Computed values

1. Sr2ZrTaO6 (P4/mmm): DFT-PBEsol volume 14 Å³/atom
2. WVF6Cl2 (Fm-3m): PET-OMat-S (machine-learned potential) volume 15 Å³/atom
3. HfZrN (Cmmm): DFT-PBEsol volume 15 Å³/atom
4. SrAg2As2 (P4/nmm): PET-OMat-S (machine-learned potential) volume 23 Å³/atom
5. TaWCo6 (Fm-3m): DFT (LDA) volume 11 Å³/atom
6. Ca2CdSnCl8 (P4mm), at 4.5 GPa: SevenNet-0+D3(BJ) (machine-learned potential) volume 24 Å³/atom
7. SrGa4 (I4/mmm): DFT-PBE volume 22 Å³/atom; vs observed: volume = 21.22 Å³/atom (120 K, diffraction)
8. MnFeNi (I4mm), +0.75% biaxial strain in the (001) plane: DFT-PBEsol volume 10 Å³/atom
9. ZrHfO4 (P-4m2): DFT-PBE volume 11 Å³/atom
10. Sn2STe (P4/mmm): DFT-r2SCAN volume 29 Å³/atom
11. ordered AgCl0.5Br0.5 (P4/mmm): PET-OMAD-S (machine-learned potential) volume 20 Å³/atom
12. MgZnO2 (Pm), +1% biaxial strain in the (001) plane: DFT-PBE volume 10 Å³/atom
13. CoIrCuAl (I-4m2): DFT-PBEsol volume 12 Å³/atom
14. ZrTi2NbSi8 (Pm), -2% uniaxial strain along [100]: DFT-PBE volume 15 Å³/atom
15. Ga2CO (P3m1): PET-OMat-S (machine-learned potential) volume 13 Å³/atom
16. CdAs2O6 (P-31m): vdW-DF volume 12 Å³/atom; vs observed: volume = 10.91 Å³/atom (293 K, diffraction)